Calculated properties

Ca4SbAsSe [P3m1, no. 156]; GW (G0W0 from PBE); computed band gap 1.82 eV
(11-20)-oriented MoN surface [P6_3/mmc, no. 194], d_slab = 5.7 Å; LDA; computed band gap 0.00 eV; vs measured: bulk MoN (phase not stated): band gap 0 eV (a metal, no gap)
NaBiF6 [Fm-3m], (001) surface, 4.3 Å film; r2SCAN (remark: doubtful); computed band gap 3.97 eV
(001)-oriented MgO surface [Fm-3m, no. 225], d_slab = 4.3 Å; PBE; computed band gap 3.29 eV; vs measured: bulk MgO (rocksalt, Fm-3m): band gap 7.67 eV (direct)
In2GaSb2As [Cm, no. 8]; r2SCAN; computed band gap 0.00 eV
(010)-oriented ordered Na0.5Li0.5SbSe2 surface [Cm, no. 8], d_slab = 8.6 Å; HSE06@PBE; computed band gap 0.75 eV
K4AgAuSb2 [C2/m, no. 12]; PBEsol; computed band gap 1.03 eV
K4SeTe [R-3m], (11-20) surface, 8.3 Å film; HSE06@PBE; computed band gap 2.40 eV
(010)-oriented Cd2SiO4 surface [Pbam, no. 55], d_slab = 9.7 Å; HSE06+D4; computed band gap 1.96 eV
(110)-oriented zinc blende SnC surface [F-43m, no. 216], 3.6 Å film with H-terminated surfaces; PBE0@PBE; computed band gap 4.57 eV
(11-20)-oriented KYS2 surface [R-3m, no. 166], d_slab = 8.1 Å; HSE06@PBE; computed band gap 3.68 eV; vs measured: KYS2 (R-3m): optical gap 4.01 eV (at room temperature, from photoluminescence excitation spectra, on an Eu-doped single crystal)
SrAgSF [P4/nmm, no. 129]; PBEsol; computed band gap 1.19 eV
FeCo2 [Cmcm], (001) surface, 8.1 Å film; PBEsol; computed band gap 0.00 eV
(11-20)-oriented In2NP surface [P3m1, no. 156], d_slab = 3.9 Å; PBE; computed band gap 1.51 eV
pyrite-type RuSe2; PBE0; computed band gap 1.86 eV; vs measured: optical gap 1.0 eV (298 K)
SbNbS4, free-standing 2D crystal; PBE; computed band gap 0.00 eV
ordered Na0.5Li0.5GeSiN3 [Cm, no. 8]; LDA; computed band gap 3.75 eV
SnHfO3 [R-3]; r2SCAN+rVV10; computed band gap 2.41 eV
Cs2NaScF6 [Fm-3m], (110) surface, 12.1 Å film; HSE06; computed band gap 7.79 eV
ZrNi, (001) thin film, ≈8-Å-thick layer; r2SCAN; computed band gap 0.00 eV
(11-20)-oriented ordered Mg0.5Zn0.5Te surface [R3m, no. 160], d_slab = 4.4 Å; HSEsol; computed band gap 3.41 eV
(11-20)-oriented ordered In0.5Al0.5N surface [P3m1, no. 156], d_slab = 9.9 Å; PBE0@PBE; computed band gap 2.75 eV; vs measured: In0.5Al0.5N (alloy, wurtzite, P63mc): optical gap 2.56 eV (film, sputtered on sapphire, degenerate n-type 10^20-10^21 cm-3, Burstein-Moss shifted)
(100)-oriented GeSc2SeTe3 surface [Imm2, no. 44], d_slab = 14.5 Å; optB86b-vdW; computed band gap 0.52 eV
(001)-oriented PdSi surface [P2_13, no. 198], d_slab = 9.7 Å; PBEsol; computed band gap 0.00 eV; vs measured: bulk PdSi (B31, Pnma): band gap 0 eV (a metal, no gap)